Q: What does DFT-HSE06 give for trigonal AgZr$_{2}$S$_{3}$Cl$_{3}$ [P31m]?
A: The calculated E$_{g}$ is 3.05 eV.

Q: What does DFT-r2SCAN give for orthorhombic LaMoCrB$_{6}$ [Imm2]?
A: The calculated E$_{g}$ is 0.00 eV.

Q: What does DFT-HSE06 give for Berthollet's salt phase II?
A: The calculated E$_{g}$ is 6.75 eV.
Experiment gives KClO3 (P21/m) a band gap of 8.0 eV (reflection and photoemission yield spectra).

Task: estimate the DFT-HSE06 result for rhombohedral LiSr$_{2}$ReO$_{6}$ [R$\bar{3}$].
Answer: calculated E$_{g}$ 3.30 eV

Q: What does DFT-HSE06 give for trigonal lead metatantalate [P$\bar{3}$1m]?
A: The calculated E$_{g}$ is 3.85 eV.

Q: What does DD-r²SCANH with spin-orbit coupling give for tetragonal Li$_{2}$CdTiO$_{4}$ [I$\bar{4}$2m]?
A: The calculated E$_{g}$ is 5.83 eV.

Task: estimate the DFT-HSE06 result for tetragonal La$_{2}$HgO$_{2}$Se$_{2}$ [P4$_{2}$/nmc].
Answer: calculated E$_{g}$ 2.27 eV

Task: estimate the DD-r²SCANH with spin-orbit coupling result for 1T-tin(IV) selenide [P$\bar{3}$m1].
Answer: calculated E$_{g}$ 1.18 eV
In experiments on it, the band gap is 1.0 eV (CdI2 type (C6), indirect).

Task: estimate the DFT-HSE06 result for rhombohedral CdAlSbS [R3m].
Answer: calculated E$_{g}$ 1.05 eV

Task: estimate the DFT-r2SCAN result for cubic Sr$_{3}$In [Fm$\bar{3}$m].
Answer: calculated E$_{g}$ 0.00 eV

Task: estimate the DFT-HSE06 result for Cs2KSb [F-43m].
Answer: calculated E$_{g}$ 1.42 eV

Task: estimate the DFT-r2SCAN result for MgSnP2Se6 [P-1].
Answer: calculated E$_{g}$ 1.59 eV

Q: What does DD-r²SCANH give for rhombohedral lithium nitrate [R$\bar{3}$c]?
A: The calculated E$_{g}$ is 7.83 eV.

Q: What does r²SCAN+rVV10 give for orthorhombic PtWO$_{4}$ [Cmmm]?
A: The calculated E$_{g}$ is 0.00 eV.

Q: What does DFT-HSE06 give for tetragonal BaMg(O$_{2}$)$_{2}$ [I4$_{1}$/amd]?
A: The calculated E$_{g}$ is 3.80 eV.

Task: estimate the DFT-r2SCAN result for rhombohedral aluminum monoxycarbide [R$\bar{3}$m].
Answer: calculated E$_{g}$ 0.89 eV

Task: estimate the DFT-HSE06 result for o-phosphorus(V) oxide.
Answer: calculated E$_{g}$ 7.67 eV
In the lab, P2O5 (amorphous) shows an optical gap of 8.6 eV (UV absorption edge).

Task: estimate the HSE06+D3 result for tetragonal ordered In$_{0.5}$Al$_{0.5}$Cl$_{2}$ [I4$_{1}$/a].
Answer: calculated E$_{g}$ 5.06 eV

Q: What does DFT-HSE06 give for YAuO2 [R-3m]?
A: The calculated E$_{g}$ is 3.60 eV.

Task: estimate the DFT-HSE06 result for farringtonite (tribasic magnesium phosphate).
Answer: calculated E$_{g}$ 7.12 eV

Task: estimate the DFT-r2SCAN result for monoclinic AgRa$_{2}$O$_{3}$ [C2/m].
Answer: calculated E$_{g}$ 0.65 eV

Task: estimate the DFT-HSE06 result for monoclinic ordered Cd$_{0.75}$Zn$_{0.25}$Te [C2].
Answer: calculated E$_{g}$ 1.72 eV

Task: estimate the DFT-HSE06 result for TiSnO3 [R3m].
Answer: calculated E$_{g}$ 2.62 eV
As measured, TiSnO3 (R-3) has a band gap of 1.82 eV (powder, diffuse reflectance).

Task: estimate the DFT-HSE06 result for rhombohedral CuIrO$_{2}$ [R$\bar{3}$m].
Answer: calculated E$_{g}$ 2.47 eV